| formula | symmetry | system | theory | remark | result | experiment |
|---|---|---|---|---|---|---|
| B7P2As3Sb2 | R3m, No. 160 | - | HSE06 hybrid DFT | - | theoretical band gap 0.97 eV | - |
| MgZn2N2 | P-3m1, No. 164 | biaxially strained by +2% in the (0001) plane | PBEsol on HSE06 bands + spin-orbit coupling | - | electron mobility at 300 K (mean over directions) 842.6 cm²/(V s); electron mobility at 300 K (in the strained plane, on average) 827.6 cm²/(V s); electron mobility at 300 K (normal to the strained plane) 872.7 cm²/(V s) | - |
| ZrPd5Ga | P4/mmm, No. 123 | - | SCAN+rVV10 | - | energy of formation -0.79 eV/atom | - |
| SrRuTeO6 | P312, No. 149 | uniaxial strain ε = -2.4% along [0001] | r2SCAN meta-GGA | - | theoretical band gap 0.40 eV | - |
| SrNi2Sb2 | P-3m1, No. 164 | - | HSE12s | without LO-TO splitting | top optical phonon 221 cm-1 | - |
| Sc2Zr2Au | I4/mmm, No. 139 | - | rev-vdW-DF2 | - | energy of formation -0.33 eV/atom | - |
| CdNbPt2 | P4/mmm, No. 123 | - | DFT-LDA | - | energy of formation -0.58 eV/atom | - |
| Pb2CdS3 | Immm, No. 71 | biaxially strained by +1.5% in the (001) plane | HSE06 hybrid DFT | - | lowest optical phonon at the zone centre (negative if imaginary) -72.81 cm⁻¹ | - |
| ordered Ga0.875Al0.125S | P3m1, No. 156 | uniaxial strain ε = +1% along [11-20] | PBEsol+D3 | - | energy relative to the unstrained cell 0.657 meV/atom; uniaxial stress, positive in tension 0.999 GPa | - |
| Hf3TaO | Pm-3m | +4.5% uniaxial strain along [110], other dimensions held | DFT (PBEsol) | - | lowest optical phonon at the zone centre (negative if imaginary) 98.60 cm⁻¹ | - |
| CsSr2O6I | R-3, No. 148 | - | DFT (PBEsol) | - | lowest optical phonon at the zone centre (negative if imaginary) 51.33 cm⁻¹; mean electronic relative permittivity 3.335; long-wavelength refractive index (mean over directions) 1.826; birefringence (extraordinary less ordinary index) 0.019 | - |
| B2NP | Pmn2_1, No. 31 | - | GFN1-xTB (tight binding) | doubtful | mean electron mass 1.65 m_e | - |
| BaPtAuIn | R3m, No. 160 | - | r2SCAN-L | - | theoretical band gap 0.00 eV | - |
| CSe2 | Pa-3, No. 205 | - | rev-vdW-DF2 | - | volume 29.9 Å³/atom | - |
| rock-salt CaO | Fm-3m | +1% biaxial strain in the (110) plane | PBEsol0 | without LO-TO splitting | top optical phonon 291 cm-1 | unstrained CaO (Fm-3m): highest zone-centre phonon = 311 cm⁻¹ |
| InAl3Ga3P4Sb3 | Cm, No. 8 | biaxially strained by -1.5% in the (001) plane | SevenNet-0+D3(BJ) (machine-learned potential) | without LO-TO splitting | top optical phonon 429 cm-1 | - |
| HfRhP | F-43m, No. 216 | - | HSE06 hybrid DFT | - | theoretical smallest direct gap 1.553 eV | - |
| ordered Mg0.25Cd0.75Se0.25Te0.75 | Amm2, No. 38 | - | LC-ωPBE | - | theoretical band gap 6.09 eV | - |
| Sr2CuInO3Te | P4/nmm, No. 129 | - | MACE-MPA-0 (machine-learned potential) | without LO-TO splitting | top optical phonon 575 cm-1 | - |
| BeZnSi2P4 | I-4 | - | WC | - | hole mass (harmonic mean over directions) 0.294 m_e | - |
| SnO2 | Pbca | - | r2SCAN meta-GGA | - | volume 12.6 Å³/atom | SnO2 (P42/mnm): volume = 11.92 Å³/atom (diffraction) |
| Cu3Zn5 | Cmmm, No. 65 | - | DFT (PBEsol) | - | bulk modulus 127 GPa | - |
| Hg2PdCu3 | P-3m1 | - | HSEsol+SOC | - | volume 14.6 Å³/atom | - |
| BaIn2P2 | R-3m | - | r2SCAN meta-GGA | - | energy of formation -0.76 eV/atom | - |
| Rb2SCl6 | Fm-3m, No. 225 | in the unit cell of Rb2SeCl6 | HSE06 hybrid DFT | - | theoretical smallest direct gap 3.155 eV | - |
| Mn4Pd3Fe | P4/mmm, No. 123 | - | DFT (PBEsol) | - | elastic constant C13 145.1 GPa; elastic constant C33 225.2 GPa; elastic constant C44 104.9 GPa; largest spin moment on one atom 3.889 μB; Poisson's ratio (Hill average) 0.305; longitudinal speed of sound in a polycrystal 5.311 km/s | - |
| Mg2Zr2Ga | I4/mmm, No. 139 | - | DFT (PBEsol) | - | density of states within about 0.2 eV of the Fermi level 0.616 states/eV per atom; shear modulus (Hill average) 35.03 GPa; Young's modulus (Hill average) 90.09 GPa; elastic constant C11 109.7 GPa; elastic constant C12 64.41 GPa; elastic constant C13 43.16 GPa | - |
| CaScTaAu2 | I-4m2, No. 119 | - | HSE06 hybrid DFT | - | energy of formation -0.12 eV/atom | - |
| ordered Mg0.25Zn0.75SiAs2 | P1, No. 1 | - | DFT (PBEsol) | - | bulk modulus 71 GPa | - |
| ZrTe4 | P4/mcc, No. 124 | - | BEEF-vdW | - | volume 32.8 Å³/atom | - |
| SrCu2SiS4 | I-42m, No. 121 | biaxially strained by +1.2% in the (001) plane | r2SCAN meta-GGA | - | lowest optical phonon at the zone centre (negative if imaginary) 50.70 cm⁻¹; mean electronic relative permittivity 6.334; long-wavelength refractive index (mean over directions) 2.517 | - |
| MoNi2Zn | P4/mmm | - | DFT (PBEsol) | - | lowest optical phonon at the zone centre (negative if imaginary) 143.9 cm⁻¹ | - |